Q: What does vdW-DF-cx give for bismuth oxyselenide (I4/mmm)?
A: The calculated energy band gap is 0.49 eV.

Q: What does HSE06@PBE give for cubic perovskite lead zirconate?
A: The calculated energy band gap is 3.48 eV.

Task: estimate the PBE result for cubic barium titanate (-1.6% biaxial strain in the (001) plane).
Answer: calculated energy band gap 1.73 eV
Measurements on unstrained BaTiO3 (Pm-3m) find a band gap of 3.41 eV (thermal gap from high-temperature equilibrium conductivity (above 600 C), conductivity minimum vs PO2).

Task: estimate the PBE+D3(BJ) result for hexagonal mercuric oxide.
Answer: calculated energy band gap 1.20 eV
In experiments on HgO (Pnma), the band gap is 2.19 eV (powder, photoconductivity).

Q: What does PBEsol give for FeInO₃ (R32) (at 4 GPa)?
A: The calculated energy band gap is 0.74 eV.

Task: estimate the HSE06@PBE result for Ag₃SbO₃ (R3c).
Answer: calculated energy band gap 2.88 eV

Q: What does HSEsol give for vacancy-ordered double perovskite cesium tin(IV) iodide?
A: The calculated energy band gap is 0.63 eV.

Task: estimate the PW91 result for LaBiAl2O6 (Fm-3m).
Answer: calculated energy band gap 2.26 eV

Task: estimate the LDA+U result for ScBi2FeO6 (R3) (+6.75% shear strain between [11-20] and [0001]) (remark: not the ground state).
Answer: calculated energy band gap 1.83 eV

Q: What does GW (G0W0@PBE) give for tetragonal rutile tin dioxide (+3% uniaxial strain along [001])?
A: The calculated energy band gap is 2.14 eV.
In experiments on unstrained SnO2 (P42/mnm), the band gap is 3.6 eV (bulk).

Q: What does SCAN give for ordered ZnS₀.₅Te₀.₅ (P3m1) (at 1.5 GPa)?
A: The calculated energy band gap is 0.61 eV.
Measurements on ZnS0.5Te0.5 (alloy) at ambient pressure find a band gap of 2.36 eV.

Q: What does LDA give for ordered W₀.₅Mo₀.₅Te₂ (Pmma) (-1% uniaxial strain along [001])?
A: The calculated energy band gap is 0.77 eV.

Q: What does r2SCAN give for Hg₄SbB₃O₁₀ (Cm)?
A: The calculated energy band gap is 1.75 eV.

Task: estimate the PBEsol0 result for LaNdO₃ (P3m1).
Answer: calculated energy band gap 5.72 eV

Task: estimate the PBEsol result for Cs₄HfZrI₁₂ (R-3m).
Answer: calculated energy band gap 1.74 eV

Task: estimate the r2SCAN result for ordered Zr₀.₅Ti₀.₅O₂ (I-4m2) (-1% biaxial strain in the (001) plane).
Answer: calculated energy band gap 2.68 eV
In the lab, unstrained Zr0.5Ti0.5O2 (alloy, Pbcn) shows a band gap of 3.65 eV (diffuse reflectance at room temperature).

Q: What does HSE06 give for Au₂BiAlO₄ (P-3m1)?
A: The calculated energy band gap is 0.96 eV.

Q: What does HSE06 give for BaPbRu₂O₆ (P4/nbm)?
A: The calculated energy band gap is 0.00 eV.

Task: estimate the HSE06 result for rocksalt lanthanum bismuthide (on the lattice of LaSb).
Answer: calculated energy band gap 0.00 eV
Measurements on unstrained LaBi (NaCl type, Fm-3m) find a band gap of 0 eV (a metal, no gap).

Q: What does revPBE give for InSbSe₂Te (R3m)?
A: The calculated energy band gap is 0.15 eV.

Task: estimate the PBEsol result for NbV (Cmmm) (+1.5% shear strain between [100] and [001]).
Answer: calculated energy band gap 0.00 eV

Task: estimate the r2SCAN result for orthorhombic indium monosulfide (+4.5% shear strain between [100] and [001]).
Answer: calculated energy band gap 1.25 eV
When unstrained InS (Pnnm) is measured, the band gap is 1.9 eV (single crystal, 300 K, optical measurements).

Task: estimate the vdW-DF2 result for a 2D form of HfSSe.
Answer: calculated energy band gap 0.90 eV

Q: What does PBEsol give for HfO2 (P42/nmc) (at 10 GPa)?
A: The calculated energy band gap is 4.54 eV.
In experiments on HfO2 (amorphous) at ambient pressure, the band gap is 5.7 eV (electron energy loss spectroscopy).